First-principles data

hexagonal perovskite Ba5Nb4O15, nickel-for-niobium substitution (3-fold site), substituted fraction x = 1/4
functional: WC
remark: doubtful
computed widest gap near the Fermi level: 1.120 eV
experiment: undoped Ba5Nb4O15 (P-3m1): band gap = 3.59 eV (powder, UV-vis diffuse reflectance)

Al6 N4 P1 Sb1 in #8
functional: HSE
density of states within about 0.4 eV of the Fermi level: 0.079 states/eV per atom

Ca2Pd6Ge3 in P-62m
functional: GGA-PBEsol
density of states within about 0.4 eV of the Fermi level: 0.469 states/eV per atom
shear modulus (Hill average): 34.62 GPa
Young's modulus (Hill average): 93.80 GPa
elastic constant C11: 136.2 GPa
elastic constant C12: 79.04 GPa
elastic constant C13: 95.99 GPa

AgIn3P2Te2 in P-4m2, Pb substituting for In (next to 2 P and 2 Te), 1 in 12
functional: r²SCAN
lattice constant a: 4.347 Å
lattice constant c: 12.72 Å
mean distance from the doped site to its 4 nearest neighbours: 2.862 Å
change in volume per atom: 1.332 %

Cd1 Pb1 S2 in #12
functional: r2SCAN+rVV10
remark: doubtful: the cell and its end members may not have kept one structure
energy of mixing from PbS and CdS in the Fm-3m structure: 25.25 meV/atom

Cu3 Pt4 in #139
functional: r²SCAN
lattice constant a: 2.746 Å
lattice constant c: 25.42 Å
density: 16.82 g/cm³
mean distance to the nearest neighbour: 2.589 Å
shortest distance between two atoms: 2.480 Å

Ca1 Ga2 Mg1 in #123, aluminum-for-magnesium substitution, substituted fraction x = 1/8
functional: PET-MAD-S 1.6 (machine-learned potential)
substitution energy: 0.24 eV

Bi1 Sb1 Sn1 Te4 in #10, sheet, 1 layer thick
functional: rev-vdW-DF2
remark: doubtful: it includes the strain energy of another functional's geometry
formation energy: -0.16 eV per atom